Simulation summary

Compound & Symmetry & Case & Theory & Remark & Result & measured \\
\hline
TiReSe4 & P-6m2 & - & MACE-MPA-0 (machine-learned potential) & doubtful: it includes the strain energy of another functional's geometry & energy of formation -0.53 eV per atom & - \\
AsBiClCu & R3m & P = 2 GPa & PBE+D3(BJ) & - & lattice constant a 3.832 Å; lattice constant c 23.85 Å; density 6.289 g/cm³; mean distance to the nearest neighbour 2.426 Å; shortest distance from As to its first shell of neighbours 2.325 Å; longest distance from As to its first shell of neighbours 2.325 Å & - \\
ZnCdTe2 & P-4m2 & - & PBEsol & - & theoretical smallest direct gap 0.997 eV & - \\
ordered Sn0.25Si0.25Ge0.5 & P3m1 & - & PW91 & - & theoretical band gap 0.00 eV & - \\
BePbS2 & P3m1 & - & r2SCAN & doubtful & hole mass (harmonic mean over directions) 0.572 m_e & - \\
ordered AlSb0.5As0.5 & R3m & -1.6% biaxial strain parallel to (0001) & PBE & - & lowest optical phonon at the zone centre (negative if imaginary) 58.78 cm⁻¹ & - \\
cubic BAs & F-43m & - & SevenNet-l3i5 (machine-learned potential) & - & volume 14.0 Å³ per atom & volume 13.63 Å³/atom (diffraction) \\
AsF5 & P63/mmc & - & r2SCAN+D3(BJ) & - & density 3.417 g/cm³; mean distance to the nearest neighbour 1.698 Å & - \\
PbSSe2Sn2 & P-3m1 & -3.6% biaxial strain parallel to (11-20) & PBEsol & without LO-TO splitting & top optical phonon 222 cm⁻¹ & - \\
Si3Ti3W2 & P6_3/mcm & - & PBEsol & - & energy of formation -0.63 eV per atom & - \\
Ag5Co4Sn3 & P3m1 & - & PBE & - & net moment 0.39 μB per atom & - \\
zinc-blende CdTe & F-43m & - & PBE+D3(BJ) & - & Poisson's ratio (Hill average) 0.359; longitudinal speed of sound in a polycrystal 3.143 km/s; transverse speed of sound in a polycrystal 1.472 km/s; elastic Debye temperature 151.4 K & Poisson's ratio 0.41 (zincblende), longitudinal speed of sound 3.08 km/s, transverse speed of sound 1.7 km/s (zincblende, 300 K), Debye temperature 160.8 K (from elastic constants, limit T to 0 K) \\
dhcp aluminum & - & shear strain of +0.75% between the [1-100] and [11-20] directions & EAM (force field) & - & energy relative to the unstrained cell 0.104 meV/atom; shear stress 0.264 GPa & - \\
ScN (scandium mononitride) & P-6m2 & - & LDA & - & energy relative to the rocksalt structure 537.0 meV/atom & - \\
HfO8Ti2Zr & P2 & ε_[010] = +1.5%, uniaxial & PET-OMat-S (machine-learned potential) & - & volume 11.7 Å³ per atom & - \\
BiRb3 & Fm-3m & P = 2 GPa & PBEsol & - & hole mass (harmonic mean over directions) 0.683 m_e & - \\
Br2MgP2Y2 & R3m & - & PET-OMat-S (machine-learned potential) & - & energy of formation -1.33 eV per atom & - \\
Co2Fe3Ni & Cmmm & - & PBEsol & - & density of states within about 0.2 eV of the Fermi level 1.031 states/eV per atom; spin polarisation near the Fermi level -73.35 %; largest spin moment on one atom 2.745 μB & - \\
Al2RhRu & P2/m & P4/mmm-ordered & SevenNet-l3i5 (machine-learned potential) & - & energy relative to the Pm order -0.330 meV/atom & - \\
ordered Hf0.4Zr0.6O2 & I4/mmm & +3.6% biaxial (001) strain at constant perpendicular cell length & MACE-MPA-0 (machine-learned potential) & - & energy relative to the unstrained cell 52.39 meV/atom; mean in-plane stress, positive in tension 19.48 GPa & - \\
Al4S2SeTe & P3m1 & - & LAK & - & theoretical band gap 1.02 eV & - \\
WHfCSi & R3m & - & MACE-MPA-0 (machine-learned potential) & - & elastic constant C44 48.47 GPa; Poisson's ratio (Hill average) 0.306; longitudinal speed of sound in a polycrystal 4.320 km/s; transverse speed of sound in a polycrystal 2.284 km/s; elastic Debye temperature 315.1 K & - \\
Pd2CuSb & P-6m2 & - & PET-MAD-S 1.6 (machine-learned potential) & - & energy of formation -0.12 eV per atom & - \\
CoGePt5Si2 & Pm & - & PBEsol & - & shortest distance from Co to its first shell of neighbours 2.314 Å; longest distance from Co to its first shell of neighbours 2.364 Å & - \\